Calculated properties

crystal	symmetry	system	measured	theory	remark	result
Ni2In3	P-3m1	-	a = 4.39 Å (experimental value quoted from a crystallographic compilation)	DFT (PBE)	-	a-axis lattice constant 4.432 Å; cell length c 5.369 Å; calculated density 8.395 g/cc; mean NN distance 2.660 Å; separation of the closest pair of atoms 2.658 Å
Na5InSe2S2	P21	-	-	DFT (PBEsol)	-	mean interatomic distance between sulfur and its 6 nearest neighbouring atoms 2.782 Å; mean interatomic distance between selenium and its 6 nearest neighbouring atoms 2.882 Å
TiGeSi	Fdd2	(010) surface, 10.8 Å slab	-	vdW-DF-cx	-	E_vac − EF 4.07 eV
ZnTe	F-43m	(110) surface, 6.6 Å film	ZnTe (F-43m): electron affinity 3.53 eV	HSE06@PBE	-	conduction band minimum below the vacuum level 3.35 eV
FeB-type TiSi	Pnma	(001) surface, 9.9 Å film	-	DFT-LDA	-	density of states within about 0.2 eV of the Fermi energy 0.879 states/eV per atom
Sr3AlN3	P63/m	(0001) surface, 13.3 Å film	-	HSE06@PBE	-	conduction band minimum below the vacuum level 2.61 eV
Fe2Co	Cmme	(110) surface, 5.8 Å film	-	DFT (PBE)	-	density of states within about 0.2 eV of the Fermi energy 1.001 states/eV per atom; electron spin polarization in an energy window around EF -62.43 %; largest on-site spin moment 2.825 Bohr magnetons
omega-phase zirconium	-	(0001) surface, 8.4 Å slab	Zr (α (hcp), P63/mmc): mean surface energy 1.9 J/m²	DFT (r2SCAN)	doubtful: it includes the strain energy of another functional's geometry	surface energy per unit area 2.17 J m-2